Simulation summary

Calculations on ordered AlP0.6As0.4 (space group I-4m2) with GFN1-xTB (tight binding) yield an average volume per atom of 21 A^3/atom.
With r²SCAN, we obtain for CuSSbSi (space group R3m) a m_e* of 0.23 mₑ.
With r²SCAN, we obtain for LiLuSTe (space group R-3m) a static ε_r of 13.
With GGA-PBEsol, we obtain for ordered Mg0.2Hg0.6Zn0.2Te (space group R3m) (uniaxially strained by +1.2% along [11-20]) a strain energy per atom of 0.561 meV atom⁻¹ and a uniaxial tensile stress (negative in compression) of 0.464 GPa.
With AM05, we obtain for AgNi2Ru3 (space group P3m1) a net magnetic moment μ of 0.1 μB/atom.
Calculations on NaNiO2 (space group P21/c) (shear strain of +3% between the [100] and [010] directions) with GAM yield a mean density of states in a window of roughly ±0.2 eV centred on E_F of 0.220 states/eV per atom, a spin polarisation of the electronic states near the Fermi level of 99.26 % and a maximum local spin moment of 0.703 μ_B. Measurements on unstrained NaNiO2 (monoclinic Jahn-Teller distorted layered structure, C2/m) find an ordered moment of 1 μB (powder, for Ni, neutron diffraction).
With HSE06, we obtain for CoCuNiSn2 (space group P3m1) a lowest optical phonon frequency at Γ (imaginary shown as negative) of 114.7 cm^-1.
Calculations on PtS4Se2Zr2 (space group C2/m) with HSE06+D3(BJ) yield a theoretical lowest direct bandgap of 1.437 eV and a hole effective mass (harmonic mean over directions) of 0.334 mₑ.
Calculations on SSe2Te3Zn6 (space group Pm) with GGA-PBEsol yield a m_e* of 0.10 mₑ.
Calculations on B3Re (space group R-3m) with SG4 yield a mean density of states in a window of roughly ±0.2 eV centred on E_F of 0.329 states/eV per atom.
Calculations on ordered Cd0.8Mg0.2S0.8Se0.2 (space group R3m) (ε_biax = +2.4% in the (11-20) plane) with GGA-PBEsol yield a theoretical electronic band gap of 0.6 eV.
Calculations on PdPt3Y2Zn2 (space group P3m1) with GGA-PBEsol yield a formation energy from the elements of -0.9 eV/atom.
With r²SCAN, we obtain for MgZnO2 (space group P3m1) (4 + 4 superlattice) a ρ_calc of 4.271 g cm⁻³, a mean distance to the closest neighbouring atom of 1.971 Å, a unit-cell edge length a of 3.259 Å, a unit-cell edge length c of 20.57 Å, a mean separation ⟨d⟩ between zinc and its 4 closest neighbors of 1.980 Å and a mean separation ⟨d⟩ between magnesium and its 4 closest neighbors of 1.969 Å.
Calculations on beta-HfMo2O8 (uniaxially strained by -1.5% along [100]) with r²SCAN yield a strain energy per atom of 0.908 meV atom⁻¹ and a uniaxial tensile stress (negative in compression) of -1.460 GPa.
With GGA-PBEsol, we obtain for ZnInAlTe4 (space group I-4) (remark: doubtful) an average ε_∞ of 9.629, an isotropic average of the lattice thermal conductivity tensor at 300 K of 3.322 W/(m·K), a lattice thermal conductivity κ_⊥ (normal to c) at 300 K of 3.064 W/(m·K), a κ_L along the c axis at 300 K of 3.839 W/(m·K), an orientation-averaged phonon thermal conductivity at 300 K for isotopically pure material of 3.372 W/(m·K) and an orientationally averaged refractive index in the long-wavelength limit of 3.103.
Calculations on AgTiZn2 (space group Fm-3m) with GGA-PBEsol yield a lowest optical phonon frequency at Γ (imaginary shown as negative) of 150.3 cm^-1.
With r²SCAN, we obtain for C3SiTiV (space group P3m1) (shear strain of +3.6% between the [11-20] and [1-100] directions) (remark: without LO-TO splitting) a maximum zone-center phonon frequency (no LO-TO splitting) of 792 cm^-1.
With GGA-PBEsol, we obtain for N2ScY (space group Pmmn) (ε_biax = -0.75% in the (001) plane) an average volume per atom of 13 A^3/atom.
Calculations on F6KRbZr (space group P312) with PET-MAD-S 1.6 (machine-learned potential) yield a formation energy from the elements of -3.7 eV/atom.
With HSE06, we obtain for ordered AlP0.5As0.25Sb0.25 (space group R3m) (P = 8 GPa) a theoretical electronic band gap of 0.4 eV.
With optB86b-vdW, we obtain for In2Ga2NAs3 (space group Cm) a theoretical electronic band gap of 0.0 eV.
With r²SCAN, we obtain for O6ScY3 (space group R-3) (uniaxially strained by -2% along [11-20]) a theoretical electronic band gap of 5.1 eV.
Calculations on TaCo2B2 (space group I4/mmm) (-0.75% biaxial strain in the (110) plane) with AM05 yield a mean density of states in a window of roughly ±0.2 eV centred on E_F of 0.583 states/eV per atom, a strain energy per atom of 2.466 meV atom⁻¹ and a ⟨σ_∥⟩ (tension positive) of -5.584 GPa.
With HSE06, we obtain for ordered PtGe0.5Si0.5 (space group Cm) a theoretical electronic band gap of 0.0 eV.
With LDA, we obtain for Cu5Rh (space group R32) a mean density of states in a window of roughly ±0.2 eV centred on E_F of 0.468 states/eV per atom.
With LDA (VWN), we obtain for LiScTe2 (space group P3m1) a theoretical lowest direct bandgap of 1.142 eV.
Calculations on HfZrO (space group P3m1) (+1.2% shear strain between [0001] and [1-100]) with r²SCAN yield a ρ(300 K) of 24 μΩ·cm.
Calculations on CuIr3Sr2 (space group R-3m) with GGA-PBEsol yield a ρ_calc of 12.34 g cm⁻³, a mean distance to the closest neighbouring atom of 2.835 Å, a unit-cell edge length a of 5.379 Å, a unit-cell edge length c of 13.13 Å and an average distance from the Cu site to its 6 nearest neighbors of 2.684 Å.
With r²SCAN, we obtain for Cd6HgSe3Te4 (space group R3m) a unit-cell edge length a of 4.514 Å, a unit-cell edge length c of 77.28 Å, a ρ_calc of 5.926 g cm⁻³ and a mean distance to the closest neighbouring atom of 2.733 Å.
Calculations on CuV3 (space group Cmmm) with HSE06 yield a lowest optical phonon frequency at Γ (imaginary shown as negative) of 77.72 cm^-1.
With GGA-PBEsol, we obtain for ordered Ga0.2Al0.8P (space group I-4m2) an average volume per atom of 20 A^3/atom.
With r²SCAN, we obtain for CaSe5Zn4 (space group I-4m2) a static ε_r of 10.